formula  symmetry  system  functional  remark  result  experiment
CaF2  Pmc21  -  DFT (r2SCAN)  -  average electronic part of the relative permittivity 2.182; long-wavelength refractive index n∞ averaged over polarisation directions 1.477  CaF2 (Fm-3m): electronic permittivity = 2.05; CaF2 (fluorite, Fm-3m): refractive index = 1.43 (at 1000 nm)
InGaO₃  R3̄, rhombohedral  -  GW (G0W0 from PBE)  -  computed band gap 3.07 eV  InGaO3 (β-Ga2O3 type, C2/m): band gap = 3.3 eV (approximate)
NaCl-type CaSe  -  -  DFT-PBEsol  -  computed smallest direct gap 2.848 eV  smallest direct gap = 4.9 eV
ZrTiS4  P21212  -  revPBE  doubtful: it includes the strain energy of another functional's geometry  energy relative to the P4/nbm phase -128.6 meV/atom  -
SnGePCl  -  two-dimensional structure, under an in-plane biaxial strain of +2.25%  DFT-PBE  -  ionization potential (IP) 5.57 eV  -
In2O  Pn-3m  -  DFT-PBE  -  average nearest-neighbour interatomic distance 2.225 Å; cell length a 5.139 Å; average In-site bond length (2 nearest neighbors) 2.225 Å  -
SnMgO₂  -  two-dimensional structure, under an in-plane biaxial strain of +1%  DFT-PBEsol  -  electron affinity 2.91 eV  -
TiAl₂  Fm3̄m, cubic  -  DFT-PBEsol  -  mean atomic volume 19.4 A^3/atom  TiAl2 (Cmmm): volume = 16.09 Å³/atom (diffraction)
ordered CdSe₀.₅Te₀.₅  Cm, monoclinic  -  HSE06@PBE  -  computed band gap 1.12 eV  -
NbMoCo₆  P6̄m2, hexagonal  -  LDA (VWN)  -  magnetic moment 0.00 μ_B/atom  -
hexagonal close-packed La  -  (0001) in-plane biaxial strain of -0.8%  DFT-PBEsol  without LO-TO splitting  highest Γ-point phonon frequency 82 cm⁻¹  -
YAgSi  P-62m  -  DFT (r2SCAN)  -  mean atomic volume 20.0 A^3/atom  -